Simulation summary

At the r2SCAN+rVV10 level, AlN shows an energy of formation of -1.68 eV per atom. As measured, AlN (P63mc) has a formation enthalpy of -318.6 kJ/mol (hexagonal).
According to PBEsol, a free-standing 2D crystal of NbS2 has a density of states within about 0.2 eV of the Fermi level of 0.837 states/eV per atom and a mean in-plane Young's modulus of the sheet of 94.32 N/m.
According to PBEsol, InGaSe2 (space group P4/mmm) (+4.5% biaxial strain in the (001) plane, other dimensions held) has a lowest optical phonon at the zone centre (negative if imaginary) of -28.17 cm⁻¹.
According to PW91, EuPd2Si2 (space group I4/mmm, #139) (remark: doubtful) has a density of states within about 0.2 eV of the Fermi level of 1.000 states/eV per atom and a spin polarisation near the Fermi level of 38.35 %.
According to r2SCAN, Hg4S2SeTe (space group Pmmm) (remark: doubtful) has a density of states within about 0.2 eV of the Fermi level of 0.392 states/eV per atom.
At the SevenNet-l3i5 (machine-learned potential) level, rutile TiO2 (-0.75% biaxial strain in the (001) plane) shows a volume of 10.6 Å³ per atom. In experiments on unstrained TiO2 (P42/mnm), the volume is 10.40 Å³/atom (diffraction).
According to revTPSS, Fe4N (space group P-43m, #215) has a net moment of 1.84 μB per atom. In the lab, Fe4N (Pm-3m) shows a saturation moment per atom of 1.77 μB.
According to MACE-MPA-0 (machine-learned potential), Ba2PbHfO6 (space group Fm-3m, #225) has a longitudinal speed of sound in a polycrystal of 5.380 km/s, a transverse speed of sound in a polycrystal of 3.003 km/s and an elastic Debye temperature of 398.6 K.
According to MACE-MPA-0 (machine-learned potential), MnZrO3 (space group R3c) (-1% biaxial strain in the (0001) plane) has a volume of 12.9 Å³ per atom.
According to r2SCAN, a free-standing 2D crystal of Zr2TaTiSe8 (remark: doubtful) has a density of states within about 0.2 eV of the Fermi level of 0.337 states/eV per atom.
At the PBEsol level, MnTe2 (space group Pa-3) (remark: doubtful) shows a density of 7.399 g/cm³.
According to GLLB-SC, ordered Ge1.5Si1.5N4 (space group Pm, #6) (+3% uniaxial strain along [100]) has a mean electron mass of 0.36 electron masses.
At the PBEsol level, Co3C (space group Pnma) (-2.4% uniaxial strain along [100]) shows a density of states within about 0.4 eV of the Fermi level of 1.105 states/eV per atom, a spin polarisation near the Fermi level of -47.82 %, a largest spin moment on one atom of 0.987 μB, an energy relative to the unstrained cell of 5.443 meV/atom and a uniaxial stress, positive in tension of -8.350 GPa.
At the PBEsol level, TiGeSi2N4O2 (space group P1, #1) (+2.4% uniaxial strain along [010], other dimensions held) (remark: doubtful) shows an energy relative to the unstrained cell of 4.784 meV/atom.
At the GFN1-xTB (tight binding) level, cubic AlP (+3.6% uniaxial strain along [110]) (remark: without LO-TO splitting) shows a top optical phonon of 368 cm⁻¹. In the lab, unstrained AlP (F-43m) shows a zone-centre TO phonon of 54.6 meV (300 K).
At the PET-MAD-S 1.6+D3(BJ) (machine-learned potential) level, ordered Ga0.625Al0.375S (space group P3m1, #156) shows an elastic constant C44 of 9.41 GPa.